First-principles data

1. Rh₄Zn₃Ge (space group R-3m): r²SCAN V/N 13.3 Å³ per atom
2. C₇H₁₀NO₆P (space group P-1): r2SCAN+rVV10 V/N 8.9 Å³ per atom
3. CsYP₄O₁₂ (space group P2₁/c): r²SCAN V/N 13.6 Å³ per atom
4. Cs₂La₂US₆ (space group C2/m): r2SCAN+rVV10 V/N 34.0 Å³ per atom
5. NiRhCuSb (space group F-43m): r²SCAN V/N 13.9 Å³ per atom
6. Nb₅MoRu₂ (space group I4/mmm): r²SCAN V/N 16.4 Å³ per atom
7. Li3Ag4Zn2 (space group P-3m1): r²SCAN V/N 15.4 Å³ per atom
8. RbNpWO₆ (space group Imma): r²SCAN V/N 17.2 Å³ per atom
9. CoRhNbO₆ (space group P4₂nm): r2SCAN+U V/N 10.3 Å³ per atom
10. Sr₃Ir₂Sn₄ (space group C2/m): r²SCAN V/N 27.2 Å³ per atom
11. NbVB₃ (space group Cmcm): r²SCAN V/N 9.2 Å³ per atom
12. Nb₅Fe₄P₄ (space group I4/m): r²SCAN V/N 13.7 Å³ per atom
13. PdSe₂I₆ (space group P-1): r2SCAN+rVV10 V/N 36.0 Å³ per atom
14. SrZn₂Ge₂ (space group C2/m): r²SCAN V/N 20.2 Å³ per atom
15. La₆GeS₃Cl₂ (space group C2/m): r2SCAN+rVV10 V/N 26.2 Å³ per atom
16. Ti2CrAl (space group P4/mmm): r²SCAN V/N 15.1 Å³ per atom
17. ScGaBr₄ (space group C2/m): r2SCAN+rVV10 V/N 30.4 Å³ per atom
18. Li2Fe(HPO4)(PO4) (space group P21): r2SCAN+U V/N 10.0 Å³ per atom
19. Y₂PdSn₂ (space group C2/m): r²SCAN V/N 24.4 Å³ per atom
20. Hf₂Pt₂SnGe (space group Pm): r²SCAN V/N 20.3 Å³ per atom
21. CaHg₂Cl₆ (space group P-1): r2SCAN+rVV10 V/N 27.2 Å³ per atom
22. La₄ZnIn₃ (space group P4/mmm): r²SCAN V/N 29.8 Å³ per atom
23. Zn₂As₂O₇ (zinc pyroarsenate) (space group C2/m): r²SCAN V/N 11.9 Å³ per atom; vs measured: Zn2As2O7 (C2/c): volume = 12.13 Å³/atom (240 K, diffraction)
24. Sr₂MgFeO₆ (space group Fm-3m): r2SCAN+U V/N 11.6 Å³ per atom